Calculated properties

| Crystal | Symmetry | Case | experimental value | Method | Remark | Result |
|---|---|---|---|---|---|---|
| CoPtSi2 | Pmc2_1 | - | - | PBEsol | - | E_form -0.7 eV per atom |
| HfTa3C2As2 | P3m1 | - | - | vdW-DF3-opt1 | doubtful: it includes the strain energy of another functional's geometry | E_form -0.8 eV per atom |
| Bi2SSeTe | P2_1/m | - | - | LDA | - | mean atomic volume 29 Å³/atom |
| BeZn2SeTe2 | P3m1 | - | - | DSH | - | calculated bandgap energy 2.2 eV |
| AgInSe2O8 | C2/m | - | - | rSCAN | doubtful: it includes the strain energy of another functional's geometry | E_form -0.9 eV per atom |
| Mg3Hg2Te5 | R3m | pressurized to 4 GPa | - | PBEsol | without LO-TO splitting | ω_max(Γ) 294 1/cm |
| CoCN2 (cobalt carbodiimide) | P6_3/mmc | - | - | r²SCAN | doubtful: the cells may be in different spin or electronic states, so their differences needn't come from the stated change | maximum zone-centre phonon frequency ω_max of the modelled cell 1994 1/cm |
| Sc2InN3 | P-3m1 | - | - | r²SCAN | without LO-TO splitting | ω_max(Γ) 632 1/cm |
| W4C2SiGe | P-6m2 | - | - | HSE06 | - | mean atomic volume 13 Å³/atom |
| Sc6WO12 | R-3 | - | - | LDA | - | calculated bandgap energy 3.3 eV |
| Zn3Al2S5Se | R3 | -1.5% biaxial strain in the (0001) plane, other dimensions held | - | RS-DDH | - | calculated bandgap energy 3.9 eV |
| Pb3Zn2Se2Te3 | R3m | - | - | LDA+U | doubtful: the gap is so narrow that the bands may be inverted | harmonic mean of the directional hole effective masses 0.334 m₀ |
| SnSiC | P-3m1 | +3% uniaxial strain along [1-100], other dimensions held | - | r²SCAN | without LO-TO splitting | ω_max(Γ) 826 1/cm |
| SnZn4Se5 | I-4 | - | - | r²SCAN+SOC | - | electron effective mass m* 0.58 m₀ |
| Rh2CdZn3 | Cmmm | - | - | LDA | - | mean atomic volume 14 Å³/atom |
| Cs2CrF5 | P4/mmm | - | - | PBEsol | - | magnetization M 0.0 μB per atom |
| Zn2Ga2O5 | R3m | +3% (10-10) biaxial strain | - | PBEsol | - | mean atomic volume 11 Å³/atom |
| Si3GeSn2 | I-4m2 | +2% (001) biaxial strain | - | PET-OMat-S (machine-learned potential) | - | total energy per atom referenced to zero strain 6.307 meV/atom; average in-plane stress (tensile positive) 1.903 GPa |
| Sc2ZnGeO6 | R-3 | - | - | PBEsol | - | electron effective mass m* 0.59 m₀ |
| AgAuIn2Te4 | Fmm2 | - | - | r²SCAN | - | calculated density 6.159 g/cm3; avg. NN distance rNN 2.668 Å; unit cell dimension a 8.893 Å; lattice constant b 9.001 Å; c-axis length 14.08 Å; average distance between Au and its 3 nearest neighbours 2.659 Å |
| Ca3Al | Pm-3m | - | - | PET-OMat-S (machine-learned potential) | - | min. optical phonon freq. at Γ (imag. as negative) 117.3 1/cm |
| KNaZn2As2 | P-3m1 | - | - | SOGGA | - | bulk modulus B 38 GPa |
| YTaO4 (yttrium tantalate) | I-4m2 | cell parameters taken from ScTaO4 | unstrained YTaO4 (C2/c): band gap 5.0 eV (transmittance) | PBEsol | - | calculated Eg^dir 3.131 eV |
| TaPd2 | Immm | -2.25% biaxial strain in the (100) plane, other dimensions held | - | r²SCAN | - | DOS near EF (about ±0.2 eV) 0.529 states/eV per atom; average vF 5.455 10⁵ m/s; total energy per atom referenced to zero strain 27.10 meV/atom; average in-plane stress (tensile positive) -13.23 GPa |